First-principles data

We ran PET-OMAD-S (machine-learned potential) on trigonal Al5InAs3P3 (P3m1) (-1% biaxial strain in the (0001) plane) and found that its lowest optical phonon at the zone centre (negative if imaginary) is 34.69 cm⁻¹.
We ran DFT (PBEsol) on Ba2IrZnO6 (Fm-3m) (+2% biaxial strain in the (001) plane, other dimensions held) (remark: not the ground state) and found that its magnetic moment is 0.3 μB/atom.
We ran SevenNet-0 (machine-learned potential) on monoclinic GaGd3O6 (Cm) and found that its formation energy is -3.0 eV/atom.
When SnS2 (I4/mmm) is calculated with DFT (LDA) (remark: without LO-TO splitting), the highest zone-center phonon is 248 cm-1. Experimentally, SnS2 (P-3m1) has a highest zone-centre phonon of 339 cm⁻¹ (single crystal, room-temperature far-infrared reflectivity).
We ran SOGGA on tetragonal Be2SSe (P-4m2) (at 4.5 GPa) and found that its volume is 15 Å³/atom.
We ran r2SCAN+SOC on hexagonal GaCu6Ge (P-6m2) and found that its density of states within about 0.2 eV of the Fermi level is 0.305 states/eV per atom.
We ran HISS+SOC on cubic ZnHf3N (Pm-3m) and found that its computed band gap is 0.0 eV.
When trigonal Ca3Se2Te (P-3m1) is calculated with PET-OMat-S+D3(BJ) (machine-learned potential), the volume is 27 Å³/atom.
When monoclinic Zn3CdSe2Te2 (Cm) is calculated with PET-OMAD-S (machine-learned potential), the lowest optical phonon at the zone centre (negative if imaginary) is 36.31 cm⁻¹.
When triclinic GaB4As2P2Sb (P1) is calculated with hybrid DFT (HSE06) (remark: doubtful: it includes the strain energy of another functional's geometry), the energy of mixing from GaB4P4Sb and GaB4As4Sb in the I-4 structure is 3.137 meV/atom.
We ran PBEsol+SOC on gamma-Ge3N4 (Fd-3m) (remark: doubtful: it includes the strain energy of another functional's geometry) and found that its formation energy is -0.1 eV/atom. Experimentally, Ge3N4 (phase not stated) has a formation enthalpy of -15.7 kcal/mol (298 K).
We ran DFT (r2SCAN) on rhombohedral AlGaPSb (R3m) and found that its lowest optical phonon at the zone centre (negative if imaginary) is 76.38 cm⁻¹, its mean lattice thermal conductivity at 300 K is 32.24 W/(m K), its lattice thermal conductivity across the c axis at 300 K is 35.94 W/(m K), its lattice thermal conductivity along the c axis at 300 K is 24.86 W/(m K) and its mean lattice thermal conductivity at 300 K with a single isotope of each element is 33.04 W/(m K).